First-principles data

* C20H17ClN2O4 (P1, triclinic), at 2 gigapascals: r2SCAN+D3(BJ) volume 8.7 Å³/atom [experiment: C20H17ClN2O4 (P1) at ambient pressure: volume = 10.29 Å³/atom (296 K, diffraction)]
* SrLa2SnO6 (R3), R3 order with 71% unlike pairs: hybrid DFT (HSE06) (remark: doubtful: a label or description may not fit the structure that was computed) volume 15.8 Å³/atom
* RuNiIr6 (Cmmm, orthorhombic), +2.4% isotropic strain within the (001) plane: MACE-MPA-0 (machine-learned potential) volume 14.5 Å³/atom
* Cu5Ag (P-62m, hexagonal): DFT (r2SCAN) volume 12.5 Å³/atom
* GaAlIn8As10 (Cm, monoclinic), +2% [010] uniaxial strain: DFT (PBEsol) volume 27.3 Å³/atom
* ordered NiGe0.5Si0.5 (P21/m, monoclinic), +2% isotropic strain within the (001) plane: DFT (r2SCAN) volume 12.9 Å³/atom
* C8H10N14O4 (P-1, triclinic), +1% isotropic strain within the (001) plane: HSE06+D3 volume 10.1 Å³/atom [experiment: unstrained C8H10N14O4 (P-1): volume = 9.96 Å³/atom (150 K, diffraction)]
* RhCo2Pt2 (C2/m): DFT (r2SCAN) volume 13.5 Å³/atom
* ZnHgMg2Se3S (Cm, monoclinic), at 1.5 gigapascals: DFT (PBEsol) volume 24.2 Å³/atom
* Ni4Ti3 (I4/mmm, tetragonal): DFT (PBEsol) volume 12.7 Å³/atom [experiment: Ni4Ti3 (R-3): volume = 13.03 Å³/atom (293 K, diffraction)]
* ZnTe (Pnma, orthorhombic), at 1 gigapascals: PET-OMAD-S+D3(BJ) (machine-learned potential) volume 25.3 Å³/atom [experiment: ZnTe (F-43m) at ambient pressure: volume = 28.22 Å³/atom (diffraction)]
* Ga3InSb2As2 (P3m1, trigonal): DFT (r2SCAN) volume 27.3 Å³/atom